DFT results

rhombohedral HfSiC2 [R3m, no. 160], neutral Si-site vacancy, 28-atom supercell, referenced to the pure elements
functional: DFT-PBEsol
remark: doubtful: it includes the strain energy of another functional's geometry
formation enthalpy: 6.8 eV

hexagonal ordered Mg0.5Zn0.5 [P6_3/mmc, no. 194], neutral Zn-on-Mg antisite (6-fold site), supercell size: 36 atoms
functional: DFT-PBEsol
average outward relaxation of the first-neighbor shell around the defect: -0.080 angstrom
greatest distance moved by any host atom: 0.083 angstrom

cubic Sr4Bi3 [I-43d, no. 220], Ge substitutional on Bi, 16.7% Ge-doped
functional: DFT-PBE
remark: doubtful
electronic density of states near the Fermi level (within about 0.4 eV): 0.659 states/eV per atom

orthorhombic WNb3 [Pmmm, no. 47], Re substitutional on Nb (site 2 of 3), -0.8% equibiaxial strain in (100) ∥ cubic {110}, replacing 1 in every 24
functional: WC
remark: doubtful: it includes the strain energy of another functional's geometry
substitution energy E_sub: -0.8 eV

rhombohedral Y3InN4 [R-3m, no. 166], Zr substitutional on Y (site 1 of 2), site fraction 1/12
functional: MACE-MPA-0+D3(BJ) (machine-learned potential)
substitution energy E_sub: 0.0 eV

orthorhombic HfPdSi [Pnma, no. 62], neutral Pd-site vacancy, 24-atom supercell, referenced to the pure elements
functional: PET-MAD-S 1.6 (machine-learned potential)
formation enthalpy: 2.7 eV

CdCl2 [R-3m], sheet, 4 layers
functional: DFT (r2SCAN)
calculated energy gap: 4.2 eV
experiment: bulk CdCl2 (R-3m): band gap = 6.4 eV (single crystal, near-normal-incidence reflectance)

tetragonal MgPbO2 [P4/nmm, no. 129], (100) slab, 4.0-Å-thick slab
functional: HSE06@PBE
electron affinity (EA): 2.8 eV

hexagonal InGaO3 [P6_3/mmc, no. 194], P substitutional on O (3-fold site), site fraction 1/18
functional: PW91
remark: doubtful: it includes the strain energy of another functional's geometry
substitution energy E_sub: 5.6 eV

tetragonal TlSe [I4/mcm, no. 140]
functional: PET-OMAD-S (machine-learned potential)
atomic volume: 27 Å^3/atom
experiment: volume = 28.02 Å³/atom (diffraction)

NbMoTi2Si4 [Pmm2]
functional: DFT-PBEsol
lattice parameter a: 3.223 angstrom
b-axis length: 7.896 angstrom
c lattice constant: 4.598 angstrom

monoclinic ordered Na0.75Li0.25AlO2 [C2, no. 5]
functional: DFT-PBEsol
density ρ: 2.664 g/cm3
⟨dNN⟩: 1.869 angstrom
lattice parameter a: 7.613 angstrom
b-axis length: 7.393 angstrom
c lattice constant: 6.907 angstrom
cell angle beta (conventional cell): 90.02 deg

TiO2-II [Pbcn, no. 60], (001) slab, 7.3-Å-thick slab
functional: DFT-PBEsol
VBM depth below vacuum: 6.7 eV
experiment: TiO2 (P42/mnm): ionisation energy = 7.57 eV (single crystal, (001) face, UPS work function plus XPS valence-band edge)

Fe3ZnC [Pm-3m]
functional: DFT-PBEsol
electronic density of states near the Fermi level (within about 0.4 eV): 0.868 states/eV per atom
spin polarisation near the Fermi level: -47.84 %
largest local magnetic moment (spin contribution): 1.478 Bohr magnetons

tetragonal Hg3SeTe2 [I-4m2, no. 119], I substitutional on Se, site fraction 1/5
functional: PBE+D3(BJ)
remark: doubtful: it includes the strain energy of another functional's geometry
substitution energy E_sub: -0.3 eV

1T-HfS2, isolated sheet, number of layers: 3
functional: DFT (LDA)
harmonic mean of the directional hole effective masses: 0.245 m₀